First-principles data

calcite-type scandium borate; HSE06+BSE; binding energy E_bind of the lowest momentum-direct exciton: 0.852 eV; lowest bright exciton energy: 5.441 eV; index of refraction n at a wavelength of 589 nm accounting for electron-hole attraction: 1.982; vs experiment: refractive index = 1.78 (at 589 nm, least principal value, handbook value in mineralogists' notation)
Na₆O₂S in P-31m; DFT (PBEsol); G_Hill: 14.82 GPa; Hill Young's modulus EH: 37.87 GPa; elastic stiffness c11: 54.29 GPa; elastic stiffness c12: 22.05 GPa; elastic stiffness c13: 20.79 GPa; elastic stiffness c33: 30.98 GPa
ordered Zr₀.₂₅Ti₀.₇₅Sb₀.₅P₀.₅ in P3m1; r2SCAN meta-GGA; mean atomic volume: 18.8 Å^3/atom
SrAsH in R3m; PET-OMat-S (machine-learned potential); formation enthalpy: -0.72 eV/atom
ordered In₀.₂₅Al₀.₅Ga₀.₂₅As₀.₅Sb₀.₅ in Pm, -1.5% biaxial strain in the (010) plane; GW (G0W0@r2SCAN); computed bandgap energy: 0.84 eV
NiPtGe in F-43m; DFT (PBEsol) (remark: without LO-TO splitting); highest Γ-point phonon frequency: 249 cm⁻¹
HfTi₂C₂ in R-3m; PET-MAD-S 1.6 (machine-learned potential) (remark: without LO-TO splitting); highest Γ-point phonon frequency: 620 cm⁻¹
ordered BaTeSe₀.₅S₀.₅ in P1, -1.2% biaxial strain in the (001) plane; vdW-DF; mean atomic volume: 39.0 Å^3/atom